First-principles data

formula; space group; system; functional; result; experiment
ZrVCu2Ge4; P4mm; on the lattice of NbVCu2Ge4; PBEsol; intrinsic resistivity at 300 K 29.8 μΩ·cm; -
trigonal Sn₃S₂Se₂Te₂; P3m1; -; rVV10; calculated energy band gap 0.00 eV; -
rhombohedral Zr₃TaC₂N₂; R3̄m; -1.5% biaxial strain parallel to (0001); HSE06; mean atomic volume 11.6 Å3/atom; -
monoclinic HfZrPtSe₆; Cm; -; optB88-vdW; hole eff. mass (directional harmonic avg.) 0.544 m₀; -
cinnabar (HgS); -; +1% biaxial strain parallel to (0001); DD-r2SCANH; calculated energy band gap 2.44 eV; unstrained HgS (α (cinnabar, hexagonal), P3121): band gap 2.0 eV
M-YTaO₄; C2/c; -; PBEsol; "a-axis lattice constant 6.939 angstrom; b-axis lattice constant 10.90 angstrom; length of lattice vector c 5.039 angstrom; density 7.652 g/cm³; nearest-neighbor distance averaged over all atoms 1.961 angstrom; lattice angle β of the conventional cell 130.5 deg"; "b = 10.931 Å (powder X-ray diffraction, on the paper's own axes); YTaO4 (phase not stated): density 7.5 g/cm³ (Nb-activated phosphor)"
BaMgO2; P4/nmm; -; r2SCAN; "a-axis lattice constant 3.935 angstrom; length of lattice vector c 7.797 angstrom; density 5.325 g/cm³; nearest-neighbor distance averaged over all atoms 2.189 angstrom"; -
tetragonal ordered Ti₂Ge₀.₅Si₀.₅; I422; -; RPA@r2SCAN; enthalpy of formation -0.62 eV/atom; -